DFT results

tetragonal ordered NdIn₀.₅Al₀.₅ in P4/mmm, tetragonal
functional: DFT-r2SCAN
magnetic moment per atom: 1.78 μB/atom

hexagonal Mg₂LaSmCu₄ in P-6m2, hexagonal, superlattice, 1/1 stacking
functional: DFT-r2SCAN
magnetic moment per atom: 0.80 μB/atom

tetragonal MnCuCo₄Sn₂ in P4/mmm, tetragonal, superlattice, 2/2 stacking
functional: DFT-PBEsol
magnetic moment per atom: 0.67 μB/atom

tetragonal RhCo₄ in I4/m, tetragonal
functional: SOGGA
magnetic moment per atom: 1.50 μB/atom

trigonal TiVMo₂Se₄Te₄ in P3m1, trigonal, superlattice, 1/1 stacking
functional: DFT (LDA)
magnetic moment per atom: 0.06 μB/atom

monoclinic VWO₄ in P2₁/m, monoclinic, superlattice, 4/4 stacking
functional: DFT-HSE06
magnetic moment per atom: 0.24 μB/atom

orthorhombic ordered Zr₀.₅Ti₀.₅MnCo in Imm2, orthorhombic, superlattice, 1/1 stacking
functional: WC
magnetic moment per atom: 0.31 μB/atom

trigonal FeNi₂ in P-3m1, trigonal
functional: AM05
magnetic moment per atom: 1.26 μB/atom
observed: FeNi2 (alloy, Fm-3m): saturation moment per atom 1.444 μB (2 K, SQUID)

TaVMo2Mn2Ge2 in P-4m2, 1 + 1 superlattice
functional: DFT-PBEsol
magnetic moment per atom: 0.45 μB/atom

AgRuRh2Co2 in Pmm2, 1 + 1 superlattice
functional: DFT-PBEsol
magnetic moment per atom: 0.71 μB/atom

trigonal CuNi in P-3m1, trigonal, superlattice, 4/4 stacking
functional: DFT-PBEsol
magnetic moment per atom: 0.25 μB/atom

Rb2MnBr2Cl2 in I4/mmm, 1 + 1 superlattice
functional: DFT (LDA)
remark: not the ground state
magnetic moment per atom: 0.71 μB/atom